DFT results

optPBE-vdW gives Pt7V (Fm-3m) a cell volume per atom of 16 Å³ per atom.
Experiment gives CdTe (F-43m) a volume of 34.01 Å³/atom (diffraction). vdW-DF2 predicts that CdTe (P6_422) has a cell volume per atom of 36 Å³ per atom.
vdW-DF3-opt2 predicts that HfPtS6Zr (P3m1) has a hole effective mass mh* harmonically averaged over directions of 0.837 m₀.
DFT (LDA) gives AsGa4NP2 (P3m1) (pressure: 7.5 GPa) a mean density of states in a window of roughly ±0.2 eV centred on EF of 0.057 states/eV per atom.